{"formula": "hexagonal Bi3Zr5Sb", "sg": "P63/mcm, no. 193", "xc": "MACE-MPA-0 (machine-learned potential)", "atomic volume [Å³ per atom]": 23.4}
{"formula": "rhombohedral GeSb2SeTe3", "sg": "R3m, no. 160", "case": "under uniaxial strain of +2.4% in the [0001] direction", "xc": "r²SCAN", "remark": "doubtful", "DOS within ~0.2 eV of E_F [states/eV per atom]": 0.210}
{"formula": "InGaPSb", "sg": "R3m", "case": "at 3 GPa", "xc": "PBEsol", "a-axis length [angstrom]": 4.174, "c [angstrom]": 20.42, "ρ [g cm⁻³]": 5.452, "mean distance to the closest neighbouring atom [angstrom]": 2.441, "average distance from the Ga site to its first coordination shell [angstrom]": 2.324}
{"formula": "orthorhombic W2Se3Te", "sg": "Imm2, no. 44", "xc": "PET-MAD-S 1.6+D3(BJ) (machine-learned potential)", "remark": "without LO-TO splitting", "highest-frequency Γ mode without LO–TO splitting [cm^-1]": 308}
{"formula": "rhombohedral Pt2Mn3Fe5", "sg": "R-3m, no. 166", "xc": "PBEsol", "remark": "doubtful: it includes the strain energy of another functional's geometry", "formation energy [eV atom⁻¹]": 0.11}
{"formula": "cubic VMg4N4", "sg": "P-43m, no. 215", "case": "ε_biax = +1.2% in the (110) plane", "xc": "HSE06", "magnetic moment [μB per atom]": 0.11}
{"formula": "rhombohedral Zn3Cd2S4Se", "sg": "R3m, no. 160", "xc": "PBEsol", "hole conductivity effective mass (directional harmonic mean) [m0]": 0.351}
{"formula": "hexagonal Mn2STe", "sg": "P-6m2, no. 187", "xc": "PET-OMat-S (machine-learned potential)", "atomic volume [Å³ per atom]": 18.8}
{"formula": "Li2Ag4ZnPb", "sg": "R-3m", "case": "-1.2% biaxial strain in the (0001) plane", "xc": "rSCAN", "DOS within ~0.2 eV of E_F [states/eV per atom]": 0.267}
{"formula": "monoclinic W4S3Se4Te", "sg": "Cm, no. 8", "case": "under uniaxial strain of -0.8% in the [010] direction", "xc": "r2SCAN+D3(BJ)", "hole conductivity effective mass (directional harmonic mean) [m0]": 0.865, "elastic strain energy [meV atom⁻¹]": 0.864, "uniaxial stress (tension positive) [GPa]": -1.668}
{"formula": "Si2N2O", "sg": "Cmc21", "case": "-1% uniaxial strain along [001]", "xc": "PBEsol+D3(BJ)", "atomic volume [Å³ per atom]": 11.5, "measured": "unstrained Si2N2O (Cmc21): volume = 11.70 Å³/atom (diffraction)"}
{"formula": "trigonal Cd2SrAs2", "sg": "P-3m1, no. 164", "case": "under uniaxial strain of +1% in the [1-100] direction", "xc": "r2SCANh", "calculated E_g^dir [eV]": 1.196}
{"formula": "orthorhombic TiGe3O8", "sg": "Immm, no. 71", "xc": "r²SCAN", "formation energy [eV atom⁻¹]": -2.17}
{"formula": "monoclinic GaIn4AsSb4", "sg": "Cm, no. 8", "xc": "MACE-MPA-0 (machine-learned potential)", "formation energy [eV atom⁻¹]": -0.14}
{"formula": "cubic CoNa3O3", "sg": "I-43m, no. 217", "case": "under uniaxial strain of -2.25% in the [001] direction", "xc": "SevenNet-l3i5 (machine-learned potential)", "atomic volume [Å³ per atom]": 15.6, "measured": "unstrained CoNa3O3 (P-1): volume = 13.78 Å³/atom (diffraction)"}
{"formula": "Ge2PBr", "case": "sheet, -2% biaxial strain in its plane", "xc": "PBEsol", "CBM depth below vacuum [eV]": 4.24}
{"formula": "orthorhombic NiCoRuSi6", "sg": "Imm2, no. 44", "xc": "MACE-MPA-0 (machine-learned potential)", "Hill shear modulus [GPa]": 31.42, "VRH Young's modulus [GPa]": 88.80}
{"formula": "triclinic MgH2MoO5", "sg": "P-1, no. 2", "case": "under uniaxial strain of +2% in the [001] direction", "xc": "PBE", "elastic strain energy [meV atom⁻¹]": 1.030, "uniaxial stress (tension positive) [GPa]": 1.555}
{"formula": "trigonal AlGa5N5P", "sg": "P3m1, no. 156", "case": "at 8 GPa", "xc": "PET-OMAD-S (machine-learned potential)", "atomic volume [Å³ per atom]": 11.8}
{"formula": "monoclinic W4Se7S", "sg": "Cm, no. 8", "case": "ε_biax = -3% in the (001) plane", "xc": "PBE0@PBE", "calculated band gap [eV]": 1.70}
{"formula": "InGaAlN3", "sg": "Cm", "case": "-1.5% biaxial strain in the (001) plane", "xc": "PBEsol", "CBM effective mass [m0]": 0.16}
{"formula": "CdI2-type MgI2", "case": "ε_biax = +1.6% in the (0001) plane", "xc": "PET-OMAD-S+D3(BJ) (machine-learned potential)", "min. optical phonon freq. at Γ (imag. as negative) [cm^-1]": 67.29}
{"formula": "WMoSiN", "sg": "R3m", "case": "at 1.5 GPa", "xc": "PBE", "calculated band gap [eV]": 0.00}
{"formula": "tetragonal NaPbO2", "sg": "P4/mmm, no. 123", "xc": "PBE", "formation energy [eV atom⁻¹]": -1.14}